How well do first-principles methods describe C5H9N2O8Sm (C2221)?

Volume
- measured: 10.86 Å³/atom (293 K, diffraction)
- calculated, r2SCAN+rVV10: 10.62 Å³/atom